Calculated properties

- Al<sub>6</sub>Cu<sub>4</sub>CoRu (space group P2/m), at 1.5 GPa: PBEsol longest center-to-vertex distance in the Al coordination polyhedron 3.146 Å, dilatation ΔV/V -1.099 %
- ordered WSe<sub>1.5</sub>S<sub>0.5</sub> (space group Cm): GFN1-xTB (tight binding) volume 18.2 Å³/atom
- LaScB2O6 (space group R-3), +1.5% uniaxial strain along [11-20], other dimensions held: r2SCAN (remark: doubtful) m<sub>h</sub>* (harmonic average over directions) 1.918 m0
- fluorite hafnium oxide: MACE-MPA-0 (machine-learned potential) isotropic shear modulus μ (Hill approximation) 111.1 GPa, isotropic Young's modulus in the Voigt–Reuss–Hill (VRH) scheme 289.9 GPa, E − E(P42/nmc) 26.18 meV atom⁻¹, Poisson's ratio (Voigt–Reuss–Hill average) 0.305, longitudinal wave speed c<sub>L</sub> in a polycrystal 6.081 km s⁻¹, transverse sound velocity v<sub>t</sub> of the polycrystalline aggregate 3.220 km s⁻¹; vs experiment: HfO2 (P21/c): shear modulus = 109.2 GPa (powder, sonic resonance at room temperature); HfO2 (phase not stated): Young's modulus = 220 GPa, Poisson's ratio = 0.2